| formula | symmetry | case | theory | remark | highest zone-center phonon [cm-1] | expt. |
|---|---|---|---|---|---|---|
| hexagonal lanthanum nickel arsenide LaNiAs | #194 | - | SevenNet-l3i5 (machine-learned potential) | without LO-TO splitting | 191 | - |
| triclinic Na2YLiI5Br | #1 | - | HSE | without LO-TO splitting | 215 | - |
| CsMg4PAs2 | P4/mmm | - | r²SCAN | without LO-TO splitting | 324 | - |
| tetragonal intermetallic Ir4NiAu | #123 | - | HSE | without LO-TO splitting | 249 | - |
| orthorhombic Li2GeSSe2 | #44 | - | LC-ωPBE | without LO-TO splitting | 385 | - |
| monoclinic cesium potassium indium oxide CsKIn2O2 | #8 | - | GGA-PBEsol | without LO-TO splitting | 378 | - |
| tetragonal intermetallic MgWRh2 | #123 | (100) plane strained biaxially by +4.5%, remaining dimensions unchanged | r²SCAN | without LO-TO splitting | 214 | - |
| Fe2CoGe | P4/mmm | +1% biaxial strain in the (100) plane | r²SCAN | without LO-TO splitting | 277 | - |
| tetragonal intermetallic Pd4Ag3 | #139 | in the Au4Ag3 lattice | r²SCAN | without LO-TO splitting | 156 | - |
| hexagonal intermetallic HfPtGa | #194 | - | r²SCAN | without LO-TO splitting | 226 | - |
| SrHSI | P63mc | - | GGA-PBEsol | without LO-TO splitting | 2582 | - |
| monoclinic intermetallic Nb9Fe2Ru | #12 | (001) plane strained biaxially by +2%, remaining dimensions unchanged | GGA-PBEsol | without LO-TO splitting | 254 | - |
| rhombohedral CsRb2AsF6 | #146 | in the CsRb2SbF6 lattice | GGA-PBEsol | without LO-TO splitting | 463 | - |
| orthorhombic InB4P5 | #44 | - | GFN1-xTB (tight binding) | doubtful: it relaxed to a cell whose proportions differ from the given one's by over 8%; without LO-TO splitting | 761 | - |
| fluorite-type strontium dichloride | #225 | - | optB88-vdW | without LO-TO splitting | 187 | - |
| Cu3Au-type MnNi3 | - | -1% [110] uniaxial strain | HSE | without LO-TO splitting | 294 | - |
| orthorhombic lanthanum indium selenide LaInSe2 | #31 | - | HSE | without LO-TO splitting | 202 | - |
| trigonal intermetallic ZrVMo | #156 | - | PET-OMAD-S (machine-learned potential) | without LO-TO splitting | 215 | - |
| monoclinic magnesium mercury oxide Mg3Hg2O5 | #12 | - | GGA-PBEsol | without LO-TO splitting | 506 | - |
| rhombohedral zirconium indium arsenide Zr2InAs | #160 | - | PET-OMAD-S (machine-learned potential) | without LO-TO splitting | 280 | - |
| hexagonal WSSe | #187 | strained +3.6% in shear between [1-100] and [0001] | HSE06+D3 | without LO-TO splitting | 449 | WSSe (Janus 2H-type monolayer, P3m1): highest zone-centre phonon = 420 cm⁻¹ (monolayer, 298 K, Raman) |
| VIr2Rh | P4/mmm | -1% biaxial strain in the (110) plane | optB88-vdW | without LO-TO splitting | 226 | - |
| Ti4GaSn | P-6m2 | - | HSE03 | without LO-TO splitting | 315 | - |
| hexagonal scandium nickel silicide ScNi2Si | #194 | - | PET-OMat-S (machine-learned potential) | without LO-TO splitting | 354 | - |